Simulation summary

Within r²SCAN, triclinic ordered Hf₀.₇₅Zr₀.₂₅O₂ (001) (P1, #1) is found to have an E_surf of 1.65 J/m2.

rhombohedral AcNaS₂ (R-3m, #166) was studied in HSE, where its calculated bandgap energy equals 3.60 eV.

Within r²SCAN, orthorhombic NiNa₂Se₂ (Cmc2₁, #36) is found to have a calculated bandgap energy of 0.70 eV.

chalcopyrite CuBS₂ was studied in HSE, where its calculated bandgap energy equals 2.74 eV. Experimentally, CuBS2 (I-42d) has a band gap of 3.61 eV (powder, UV-Vis diffuse reflectance).

orthorhombic Cr₃B₄ (Immm, #71) (double counting: fixed, bands: r2scan, kelvin: 600) was studied in r2SCAN+DMFT at 600 K with a fixed double counting, paramagnetic, where its band gap of the paramagnetic state from DMFT equals 0.0 eV, its mass renormalisation factor within DMFT equals 1.31, its Sommerfeld constant per formula unit calculated within DMFT equals 12.0 mJ/(mol K²), its largest dynamically screened local magnetic moment along a single axis in the paramagnetic phase (DMFT) equals 0.24 Bohr magnetons and its largest instantaneous local magnetic moment along one axis from DMFT equals 1.87 Bohr magnetons. Experimentally, Cr3B4 (Immm) has a band gap of 0 eV (metallic, no gap).

cubic CrCsN₂ (Fd-3m, #227) was studied in r²SCAN, where its mass per unit volume equals 5.14 g/cm³, its energy relative to competing phases equals -50 meV/atom, its atomisation energy per atom equals 4.01 eV/atom and its density of states at the Fermi level equals 0.25 per eV per atom.

MgSc6Si2Se14 (P3) was studied in r²SCAN, where its atomic volume equals 21.9 Å^3/atom.

orthorhombic In₂Au₂Sr (Pnma, #62) was studied in GGA-PBEsol, where its magnetic moment per atom equals 0.00 μB/atom.

orthorhombic SnAg₂TeS₂ (010) (Cmc2₁, #36) was studied in r2SCAN+rVV10, where its E_surf equals 0.35 J/m2.

Within r²SCAN, tetragonal SnIn₂ZnP₄ (123) (I-4, #82) is found to have an E_surf of 0.90 J/m2.

CsCoO2 (Cmce) was studied in r²SCAN, where its ΔE_f equals -1.46 eV/atom.

monoclinic Mn₂CuBa₂F₁₄ (110) (C2/c, #15) was studied in r2SCAN+U (remark: may be polar), where its E_surf equals 0.36 J/m2.